When Mg2RhO2(BO3) (Pbam) is calculated with r²SCAN, the hole mass (along c) is 2.3 m_e, the hole mass (along a) is 5.4 m_e and the hole mass (along b) is 14 m_e. We ran r²SCAN+rVV10 on C16H8F6O2 (P21/c) and found that its hole mass (along b) is 1.0 m_e. We ran r²SCAN+rVV10 on orthorhombic Ba-Pd-Bi compound Ba2Pd2Bi3 (Cmcm, #63) and found that its energy of formation is -0.72 eV per atom. We ran r²SCAN on trigonal LaCu3Se3 (lanthanum copper selenide) (P-31m, #162) and found that its electron mass (in the ab plane) is 0.89 m_e and its electron mass (along c) is 0.97 m_e. We ran r²SCAN on monoclinic Ni2GeSi (P2_1/m, #11) and found that its interband ε2 (0.5 eV) is 23, its interband ε2 (0.75 eV) is 20, its interband ε2 (1 eV) is 15, its interband ε2 (1.25 eV) is 16, its interband ε2 (1.5 eV) is 19 and its interband ε2 (2 eV) is 24. We ran r²SCAN on rhombohedral Sr-Ca-Al compound Sr3CaAl8 (R3m, #160) and found that its mean Bader charge (Sr) is 1.20 e, its mean Bader charge (Ca) is 1.29 e and its mean Bader charge (Al) is -0.61 e. When monoclinic Ca-Ag compound Ca5Ag4 (C2/m, #12) is calculated with r²SCAN, the bulk modulus is 32 GPa. When orthorhombic C8H5FeNO2 (P2_12_12_1, #19) is calculated with r²SCAN+rVV10, the energy above hull is 319 meV/atom, the cohesive energy is 5.36 eV/atom and the density is 1.79 g/cm³. When Sr3ThS7 (Imm2) is calculated with r²SCAN+rVV10 shifted to the HSE06 gap, the calculated onset above band gap is 0.88 eV, the onset of direct absorption at 10 per μm is 4.14 eV, the direct absorption at 589 nm is 0.00 per μm and the efficiency of an ideal solar cell 0.5 μm thick by direct absorption is 1.5 %. When tetragonal WOI3 (P4_2/mnm, #136) is calculated with HSE06, the calculated least direct gap is 1.12 eV. When tetragonal Na2SrTa2O7 (sodium strontium tantalum oxide) (I4/mmm, #139) is calculated with r²SCAN, the electron mass (in the ab plane) is 0.31 m_e. Experimentally, U3Sb4 (I-43d) has a volume of 27.02 Å³/atom (diffraction). When cubic U3Sb4 (uranium antimonide) (I-43d, #220) is calculated with r²SCAN+rVV10, the volume is 27.9 Å³ per atom.